| crystal | symmetry | system | functional | remark | result | expt. |
|---|---|---|---|---|---|---|
| inverse trirutile WV$_2$O$_6$ | - | - | DFT-PBEsol | - | unit-cell edge length a 4.630 Å; cell length c 8.606 Å | a = 4.621, c = 8.896 Å (diffraction) |
| magnesium selenide (MgSe) | P4$_2$/mnm | arsenic substitutional on selenium (AsSe), on 1 of 16 sublattice sites | DFT-HSE06 | - | unit-cell edge length a 7.179 Å; cell length c 4.290 Å; mean distance between the dopant and its 4 nearest neighbours 2.648 Å; lattice volume change on a per-atom basis 0.345 % | - |
| LaHfNO$_2$ | I2$_1$2$_1$2$_1$ | carbon substitutional on nitrogen (CN), on 1 of 6 sublattice sites | DFT-r2SCAN | - | unit-cell edge length a 5.862 Å; unit cell dimension b 5.904 Å; cell length c 8.114 Å; mean distance between the dopant and its 2 nearest neighbours 2.186 Å; lattice volume change on a per-atom basis 0.897 % | - |
| SrAg$_3$Ga | I4mm | - | DFT-r2SCAN | - | unit-cell edge length a 4.775 Å; cell length c 9.950 Å | - |
| La2FeIn8 | P4/mmm | - | DFT-r2SCAN | not the ground state | unit-cell edge length a 4.740 Å; cell length c 12.43 Å | - |
| AlSnS2 | R-3m | - | DFT-r2SCAN | - | unit-cell edge length a 3.474 Å; cell length c 24.30 Å | - |
| L10 CoPt | P4/mmm | molybdenum substitutional on platinum (MoPt), on 1 of 16 sublattice sites | DFT-r2SCAN | doubtful | unit-cell edge length a 2.675 Å; cell length c 3.726 Å; mean distance between the dopant and its 12 nearest neighbours 2.644 Å; lattice volume change on a per-atom basis -0.077 % | - |
| Hf$_3$Zr$_5$N$_8$ | P$\bar{1}$ | oxygen substitutional on nitrogen (ON) (site 2 of 4), on 1 of 16 sublattice sites | DFT-r2SCAN | - | unit-cell edge length a 3.225 Å; unit cell dimension b 5.612 Å; cell length c 10.68 Å; mean distance between the dopant and its 6 nearest neighbours 2.354 Å; lattice volume change on a per-atom basis 0.124 % | - |
| CaNiGa$_6$ | P4/mmm | - | DFT-r2SCAN | - | unit-cell edge length a 4.189 Å; cell length c 8.027 Å | - |
| MgCu2SiSe4 | Pmn21 | Au substituting for Cu, 1 in 8 | DFT-HSE06 | - | unit-cell edge length a 7.997 Å; unit cell dimension b 6.890 Å; cell length c 6.557 Å; mean distance between the dopant and its 4 nearest neighbours 2.686 Å; lattice volume change on a per-atom basis 1.267 % | - |
| TiCoNiCu | Pmmm | zinc substitutional on copper (ZnCu), on 1 of 8 sublattice sites | DFT-r2SCAN | - | unit-cell edge length a 3.313 Å; unit cell dimension b 3.660 Å; cell length c 3.841 Å; mean distance between the dopant and its 12 nearest neighbours 2.569 Å; lattice volume change on a per-atom basis 0.582 % | - |
| PtPdZn$_4$ | - | (100)-oriented film, around 8 Å in thickness, indices relative to the ordered structure's axes | DFT-PBEsol | - | unit-cell edge length a 3.671 Å; unit cell dimension b 5.563 Å; average nearest-neighbour interatomic distance 2.607 Å; separation of the outermost nuclei along the surface normal 6.533 Å | - |